Simulation summary

With DFT-PBEsol, we obtain for Cl3 F1 P1 Rb1 in P1 (remark: doubtful) an electron band mass of 2.61 m0.
Calculations on Hf3 Pt4 V1 in I4mm with PET-OMAD-S (machine-learned potential) yield a bulk elastic modulus of 167 GPa.
With PET-OMAD-S (machine-learned potential), we obtain for Ti3W5 in Im-3m a mean atomic volume of 16 Å^3/atom.
With DFT-PBEsol, we obtain for Al1 Nb4 in I4/m a DOS within ~0.2 eV of EF of 1.198 states/eV per atom, a second-order elastic constant C11 of 209.4 GPa, a second-order elastic constant C12 of 143.1 GPa, a second-order elastic constant C13 of 133.9 GPa, a second-order elastic constant C33 of 208.9 GPa and a second-order elastic constant C44 of 59.41 GPa.
With DFT-PBEsol, we obtain for Y1 Zn3 in Pm-3m a mean atomic volume of 18 Å^3/atom. Experiment gives Y1 Zn3 (Pnma) a volume of 18.62 Å³/atom (diffraction).
With DFT (LDA), we obtain for Cd2 S3 Te1 Zn2 in R3m a second-order elastic constant C44 of 13.14 GPa, a Poisson's ratio (Voigt–Reuss–Hill average) of 0.363, a longitudinal acoustic velocity (polycrystalline average) of 4.167 km/s, a vt (polycrystal) of 1.930 km/s and an elastic-constant Debye temperature TD of 226.3 K.
Calculations on Ge1 Si3 Ta1 W1 in P4mm ((100) biaxial strain, ε = -1.6%) with hybrid DFT (HSE06) yield a DOS within ~0.2 eV of EF of 0.192 states/eV per atom, an energy relative to the unstrained structure of 8.824 meV/atom and a mean in-plane stress (negative in compression) of -6.492 GPa.
With MS0, we obtain for Hf2 Ni1 W1 in P4/mmm a mean atomic volume of 17 Å^3/atom.
With DFT (r2SCAN), we obtain for F14 Nb1 Sr2 Ta1 in Pm ((001) biaxial strain, ε = -0.75%) an energy relative to the unstrained structure of 0.497 meV/atom and a mean in-plane stress (negative in compression) of -0.801 GPa.
Calculations on Hf1 Nb1 Ni1 in Ima2 with hybrid DFT (HSE06) yield a theoretical Eg of 0.0 eV.
Calculations on Au2 Si1 in Cmcm with sX-LDA yield a DOS within ~0.2 eV of EF of 0.158 states/eV per atom.
Calculations on Mo1 O6 Ti1 V2 in R3 ((11-20) biaxial strain, ε = +1.2%) with r2SCAN+rVV10 (remark: doubtful) yield a net magnetization of 0.2 μB/atom.